First-principles data

[r2SCAN meta-GGA] HgBa₂P₂ (I4/mmm): hole effective mass m_h* harmonically averaged over directions = 0.446 m0
[DFT (PBEsol)] SnHgCu₂Se₃Te (Cm), -0.5% isotropic strain within the (010) plane (remark: without LO-TO splitting): maximum zone-center phonon frequency (no LO-TO splitting) = 219 cm-1
[DFT-LDA] ZrS₃ (P2₁/m), ε = +2.25% along [100], all other strain components zero: computed VBM–CBM gap = 1.00 eV [lab value: unstrained ZrS3 (P21/m): band gap 1.91 eV]
[PBEsol+SOC] Ra₄AsP₃H₄ (R3m) (remark: doubtful: it includes the strain energy of another functional's geometry): E_form = -0.64 eV/atom